Simulation summary

With LDA, we obtain for Heusler AlCo₂Zr (110) (6.4 Å film) a workfunction of 4.41 eV.

Calculations on monoclinic FePSe (001) in P2₁/c (7.9 Å film) with HSE (remark: doubtful) yield a workfunction of 4.92 eV.

With HSE, we obtain for orthorhombic Ag₅Au₆Cu (001) in Immm (6.1 Å film) a workfunction of 4.52 eV.

With HSE, we obtain for monoclinic MoV₆ (100) in C2/m (8.9 Å film) a workfunction of 3.97 eV.

When Y2C (R-3m) is measured, the work function is 2.9 eV (polycrystal, photoelectron spectroscopy). Calculations on the (11-20) surface of Y2C electride in R-3m (10.7 Å film) with LDA yield a workfunction of 2.93 eV.

With optB88-vdW, we obtain for trigonal CN₃Nb₂Ta₂ (112̄0) in P3̄m1 (4.6 Å film) a workfunction of 4.45 eV.

Calculations on eta-AuSn₄ (010) in Ccce (11.7 Å film) with GGA-PBEsol yield a workfunction of 4.08 eV.

With HSE, we obtain for the (010) surface of HgSn3SbAs in P21/m (4.1 Å film) (remark: doubtful) a workfunction of 4.42 eV.

Calculations on the (101) surface of HfTa4Nb5 in P4/mmm (12.9 Å film) with v2-sregTM yield a workfunction of 3.84 eV.

Calculations on a (100)-oriented film of Ga₃In (about 8 Å thick ({110} on the underlying tetragonal axes), with Pd for the outermost Ga) with GGA-PBEsol yield a workfunction of 3.94 eV.

With WC, we obtain for the (11-20) surface of Ba3Ca in P-6m2 (6.3 Å film) (remark: doubtful: a label or description may not fit the structure that was computed) a workfunction of 2.34 eV.

With LDA, we obtain for the (010) surface of Zr2Ti3Ge4 in P21/c (3.4 Å film) a workfunction of 3.68 eV.

With rVV10, we obtain for an ultrathin sheet of monoclinic Co₂Se₃Ti in P2₁/m (2 layers) a workfunction of 5.06 eV.

Calculations on the (10-10) surface of Sc6ZnTe2 in P-62m (6.7 Å film) with r²SCAN+SOC yield a workfunction of 3.24 eV.

Calculations on a (110) film of Zr3RuO (about 9 Å thick (on the ordered crystal's own axes), with Sn for the outermost Zr) with r²SCAN yield a workfunction of 4.38 eV.

With OFR2, we obtain for a (001) film of ScIrAl2 (about 14 Å thick (on the ordered crystal's own axes), with Ga for the outermost Al) a workfunction of 4.25 eV.